DFT results

1. tantalum phosphide (TaP) [I4_1md]: r2SCAN cell parameter a 3.319 Å, c-axis lattice parameter 11.44 Å [measured: a = 3.32, c = 11.34 Å (body-centred tetragonal, non-centrosymmetric, single crystal, 300 K, x-ray diffraction)]
2. LuGe2TaO8 [I-4]: HSE06 cell parameter a 4.843 Å, c-axis lattice parameter 10.60 Å
3. BeZn2S3 [Imm2], Cu-on-Be substitution (Cu_Be), sublattice concentration 1/5: r2SCAN cell parameter a 3.716 Å, cell length b 11.15 Å, c-axis lattice parameter 5.196 Å, mean distance between the dopant and its 4 nearest neighbours 2.281 Å, relative change in volume per atom 1.323 %
4. Ag5In [R32]: r2SCAN cell parameter a 5.070 Å, c-axis lattice parameter 14.50 Å
5. Sc2S2Te [Immm]: HSE06 cell parameter a 3.907 Å, cell length b 5.084 Å, c-axis lattice parameter 12.63 Å, mass density 3.727 g cm⁻³, mean nearest-neighbour distance 2.634 Å, shortest interatomic contact 2.568 Å
6. Mg2ScNbO6 [R3], Ru substituting for Nb, 1 in 4: r2SCAN cell parameter a 5.192 Å, c-axis lattice parameter 14.02 Å, mean distance between the dopant and its 6 nearest neighbours 1.969 Å, relative change in volume per atom -0.586 %
7. Pd3Te4 [Fd-3m], S substituting for Te, 3.12% S: r2SCAN cell parameter a 11.21 Å, mean distance between the dopant and its 4 nearest neighbours 2.495 Å, relative change in volume per atom -0.972 %
8. A15 Nb3In, Re-on-Nb substitution (Re_Nb), sublattice concentration 1/24: r2SCAN cell parameter a 5.292 Å, mean distance between the dopant and its 14 nearest neighbours 3.043 Å, relative change in volume per atom -0.820 %
9. KClF2 [R-3m]: HSE06 cell parameter a 4.338 Å, c-axis lattice parameter 17.34 Å, mass density 1.984 g cm⁻³, mean nearest-neighbour distance 2.065 Å, shortest interatomic contact 1.849 Å
10. Hf2Fe12P7 [P-6], Ta-on-Hf substitution (Ta_Hf) (18-fold site), sublattice concentration 1/4: PBEsol cell parameter a 8.726 Å, c-axis lattice parameter 3.526 Å, mean distance between the dopant and its 18 nearest neighbours 2.870 Å, relative change in volume per atom -0.447 %
11. Ta2RuSi2 [C2/m]: r2SCAN cell parameter a 9.806 Å, cell length b 3.835 Å, c-axis lattice parameter 9.067 Å, mass density 11.52 g cm⁻³, mean nearest-neighbour distance 2.439 Å, cell angle beta (conventional cell) 118.6 degrees
12. HfPtS3Se [Pm]: HSE06+D3 cell parameter a 6.018 Å, cell length b 3.603 Å, c-axis lattice parameter 5.981 Å, mass density 7.038 g cm⁻³, mean nearest-neighbour distance 2.423 Å, cell angle beta (conventional cell) 93.12 degrees
13. Hf2Pt8AlNi5 [Cm], middle pair: r2SCAN cell parameter a 11.15 Å, cell length b 11.16 Å, c-axis lattice parameter 7.890 Å, shortest Al···Al pair distance d_min 3.575 Å
14. Sc6PtTe2 [P31m]: r2SCAN cell parameter a 7.793 Å, c-axis lattice parameter 3.802 Å
15. Sr2Cu [I4/mcm], Mn-on-Cu substitution (Mn_Cu), sublattice concentration 1/8: r2SCAN cell parameter a 7.858 Å, c-axis lattice parameter 7.092 Å, mean distance between the dopant and its 10 nearest neighbours 3.338 Å, relative change in volume per atom 2.773 %
16. Ca4PtBiO [I4mm], S-on-O substitution (S_O), sublattice concentration 1/5: r2SCAN cell parameter a 4.723 Å, c-axis lattice parameter 16.01 Å, mean distance between the dopant and its 5 nearest neighbours 2.635 Å, relative change in volume per atom 3.860 %